Calculations on trigonal LuZr2As3 (lutetium zirconium arsenide) [P-3m1] with r2SCAN yield an atomic volume of 21.1 Å³/atom. Calculations on trigonal BeZnAsI [P3m1] with r²SCAN+rVV10 yield an atomic volume of 24.8 Å³/atom. With r2SCAN, we obtain for BN [R3m] an atomic volume of 5.9 Å³/atom. When BN (F-43m) is measured, the volume is 5.91 Å³/atom (diffraction). Calculations on cubic Ba2IrNbO6 (barium iridium niobium oxide) [Fm-3m] with r2SCAN yield an atomic volume of 13.3 Å³/atom. With r²SCAN+rVV10, we obtain for Mg3ZnSc8Se16 [P-4m2] an atomic volume of 24.4 Å³/atom. With r²SCAN+rVV10, we obtain for orthorhombic Pr5InAs4 (praseodymium indium arsenide) [Cmcm] an atomic volume of 28.7 Å³/atom. Calculations on triclinic Pt7AuSb16 (platinum gold antimonide) [P-1] with r²SCAN+rVV10 yield an atomic volume of 22.9 Å³/atom. With r²SCAN+rVV10, we obtain for trigonal Sr3SnSe2S2 [P3_1] an atomic volume of 28.7 Å³/atom. Calculations on tetragonal Y5GaTe4 (yttrium gallium telluride) [I4/m] with r²SCAN+rVV10 yield an atomic volume of 28.5 Å³/atom. With r2SCAN, we obtain for Th3Rh3Sb4 [I-43d] an atomic volume of 23.7 Å³/atom. Calculations on triclinic Cu11Cd6Sn5RuSiTe18Se6 [P1] with r²SCAN+rVV10 yield an atomic volume of 28.1 Å³/atom. Calculations on trigonal KMg3ScSb4O15 [P-3] with r2SCAN yield an atomic volume of 12.2 Å³/atom.